Ga3AlP4 (P-4m2)
functional: PBE
atomic volume: 20.9 A^3/atom

nickeline (NiAs) (P63/mmc), at 10 GPa
functional: PBE
atomic volume: 13.6 A^3/atom
experiment: NiAs (P63/mmc) at ambient pressure: volume 14.07 Å³/atom (diffraction)

W2SSe3 (P-6m2), P-6m2 order with 15% unlike pairs
functional: PET-OMAD-S+D3(BJ) (machine-learned potential)
atomic volume: 18.2 A^3/atom

La<sub>3</sub>YO<sub>6</sub> (Pm)
functional: MACE-MPA-0 (machine-learned potential)
atomic volume: 15.9 A^3/atom